Computed values

formula & symmetry & system & lab value & method & remark & highest phonon wavenumber at q = 0 (without LO–TO splitting) [cm^-1] \\
\hline
PtAg5 & Cmmm & - & - & DFT-PBEsol & without LO-TO splitting & 184 \\
In3GaN4 & P-4m2 & - & - & DFT-PBEsol & without LO-TO splitting & 603 \\
MoNi2Al & P4/mmm & - & - & DFT-PBEsol & without LO-TO splitting & 331 \\
SnPtS2Se2 & C2/m & -0.8% uniaxial strain along [001] & - & r2SCAN+D3(BJ) & without LO-TO splitting & 331 \\
Ba3Lu4O9 & R3 & -0.75% uniaxial strain along [1-100] & - & DFT-PBEsol & without LO-TO splitting & 674 \\
Rb2KZrOF5 & I4mm & - & - & DFT-PBEsol & without LO-TO splitting & 754 \\
InZrAg & P6_3/mmc & - & - & DFT-PBEsol & without LO-TO splitting & 205 \\
HgBr2 & P3m1 & - & - & DFT (LDA) & without LO-TO splitting & 152 \\
Cd2Hg3S3Se2 & Imm2 & +2.4% biaxial strain in (001), no Poisson relaxation & - & DFT-r2SCAN & without LO-TO splitting & 246 \\
HfNiCuIn & F-43m & - & - & DFT-PBEsol & without LO-TO splitting & 183 \\
CaTi2Pt2 & I4/mmm & in the CaZr2Pt2 lattice & - & DFT-HSE06 & without LO-TO splitting & 233 \\
Sb2O3 & P2_1/c & - & Sb2O3 (Pccn): highest zone-centre phonon = 683.3 cm⁻¹ (powder, Raman) & PET-OMat-S+D3(BJ) (machine-learned potential) & without LO-TO splitting & 605 \\